Simulation summary

MACE-MPA-0+D3(BJ) (machine-learned potential) predicts that MgCdZn$_2$O$_4$ (Amm2) (uniaxial [010] strain of -0.75%) has an energy relative to the unstrained cell of 0.181 meV/atom and a uniaxial stress, positive in tension of -0.567 GPa.
PET-MAD-S 1.6+D3(BJ) (machine-learned potential) gives BiSb3Se2Te4 (Pm) (remark: without LO-TO splitting) a top optical phonon of 180 cm-1.
rev-vdW-DF2 gives Hf$_3$Si$_3$N$_8$ (R$\bar{3}$m) a mean electron mass of 0.50 m_e.
SevenNet-l3i5 (machine-learned potential) predicts that Cs$_3$Ta$_2$NbO$_9$ (P$\bar{3}$m1) has a bulk modulus of 174 GPa.
GGA-PBE predicts that K$_2$PtBr$_4$ (P4/mmm) (+0.8% equibiaxial strain in (001)) has an energy relative to the unstrained cell of 0.286 meV/atom and a mean in-plane stress, positive in tension of 0.192 GPa.
GGA-PBE predicts that Ta$_2$O$_5$ (I4/mmm) (at a pressure of 1.5 GPa) has a calculated band gap of 1.7 eV. In the lab, Ta2O5 (Amm2) at ambient pressure shows a band gap of 4.0 eV (powder, diffuse reflectance).
SevenNet-l3i5 (machine-learned potential) gives Zn$_2$SeTe (P3m1) (uniaxial [0001] strain of +1%) (remark: without LO-TO splitting) a top optical phonon of 188 cm-1.
PET-OMat-S (machine-learned potential) predicts that HgMg$_3$S$_2$Te$_2$ (P3m1) has an energy of formation of -0.9 eV/atom.
LDA gives Bi$_2$Sb$_2$STe$_5$ (C2/m) (remark: doubtful: it includes the strain energy of another functional's geometry) an energy of formation of -0.2 eV/atom.
GGA-PBEsol gives GeSiO$_4$ (I$\bar{4}$m2) a volume of 10 Å³/atom.
WC gives Al$_4$P$_3$As (I$\bar{4}$2m) a calculated smallest direct gap of 1.406 eV.
GW (G0W0 from PBE) predicts that Li2H2OS (Pm) has a calculated band gap of 5.4 eV.
MACE-MPA-0 (machine-learned potential) gives Nb$_5$P$_6$ (P6$_3$/mcm) an energy of formation of -0.6 eV/atom.
GGA-PBEsol gives Hf$_2$TiGeO$_8$ (P2/m) (remark: without LO-TO splitting) a top optical phonon of 799 cm-1.
LDA gives SrGeO$_3$ (R32) (at a pressure of 10 GPa) a hole mass (harmonic mean over directions) of 2.101 m_e.
GGA-PBEsol gives tetragonal Ba4ScSbTa2O12 (P4/mmm, tetragonal) a density of states within about 0.4 eV of the Fermi level of 0.130 states/eV per atom.